Simulation summary

## Rb₄ClBr₃ in Pm3̄m, cubic
hybrid DFT (HSE06) results
lowest zone-centre optic mode frequency (negative when imaginary): 34.05 cm⁻¹

## In₃AlAs₄ in P3m1, trigonal, (0001) plane strained biaxially by -0.75%
DFT (r2SCAN) results
remark: without LO-TO splitting
top zone-centre optical mode: 356 cm⁻¹

## IrAl₅ in Pmmm, orthorhombic
DFT (r2SCAN) results
ρ: 6.072 g cm⁻³
average nearest-neighbour interatomic distance: 2.664 Å
lattice constant a: 2.860 Å
b-axis lattice constant: 3.788 Å
unit-cell edge length c: 8.258 Å
Ir-site bond length averaged over the 12 nearest neighbours: 2.724 Å

## indium phosphide in Fm3̄m, cubic, keeping the ScP lattice
DFT-PBEsol results
remark: without LO-TO splitting
top zone-centre optical mode: 239 cm⁻¹
experiment: unstrained InP (zincblende, F-43m): highest zone-centre phonon 308.2 cm⁻¹ (4.2 K, quoted from earlier work)

## W₂RuPt in P4/mmm, tetragonal
hybrid DFT (HSE06) results
remark: without LO-TO splitting
top zone-centre optical mode: 225 cm⁻¹

## A15 Cr₃Ge
SevenNet-l3i5 (machine-learned potential) results
volume per atom: 12.1 Å³ per atom

## Fe₅Ge in P3̄m1, trigonal
revTPSS results
magnetic moment: 1.95 μ_B/atom

## WMoS₄ in P6̄m2, hexagonal, [112̄0] axis strained by -3%, remaining dimensions unchanged
r2SCAN+rVV10 results
energy relative to the unstrained structure: 13.65 meV atom⁻¹
uniaxial tensile stress (negative in compression): -8.269 GPa

## Mn₅Mo in C2/m, monoclinic
DFT (r2SCAN) results
remark: doubtful
volume per atom: 14.2 Å³ per atom

## Ag₂CaSnCl₆ in R3, rhombohedral
PET-MAD-S 1.6 (machine-learned potential) results
GH: 6.75 GPa
Young's modulus (Voigt–Reuss–Hill average): 18.98 GPa
elastic constant C11: 43.74 GPa
elastic constant C12: 31.24 GPa
elastic constant C13: 29.60 GPa
elastic constant C33: 38.01 GPa

## BaCdIn₃ in I4̄m2, tetragonal
HISS results
density of states within about 0.2 eV of the Fermi energy: 0.250 states/eV per atom

## LaHCl₂ in R3m, rhombohedral
rVV10 results
GH: 17.88 GPa
Young's modulus (Voigt–Reuss–Hill average): 44.70 GPa
elastic constant C11: 95.41 GPa
elastic constant C12: 25.54 GPa
elastic constant C13: 12.37 GPa

## Na₂Li₂CaP₂ in R3̄m, rhombohedral
DFT-PBEsol results
K0: 38 GPa

## FeCo2PdN in P4/mmm, +3.38% shear strain between [110] and [001]
OFR2 results
magnetic moment: 1.24 μ_B/atom

## Rb₂TlSbO₄ in Imm2, orthorhombic
DFT (r2SCAN) results
ρ: 5.232 g cm⁻³
average nearest-neighbour interatomic distance: 2.155 Å
lattice constant a: 6.209 Å
b-axis lattice constant: 8.709 Å
unit-cell edge length c: 6.586 Å
Sb-site bond length averaged over the 4 nearest neighbours: 1.883 Å

## VRuCoPt in Pmmm, orthorhombic
DFT (r2SCAN) results
density of states within about 0.4 eV of the Fermi energy: 0.735 states/eV per atom
maximum zone-centre phonon frequency ω_max of the modelled cell: 278.9 cm⁻¹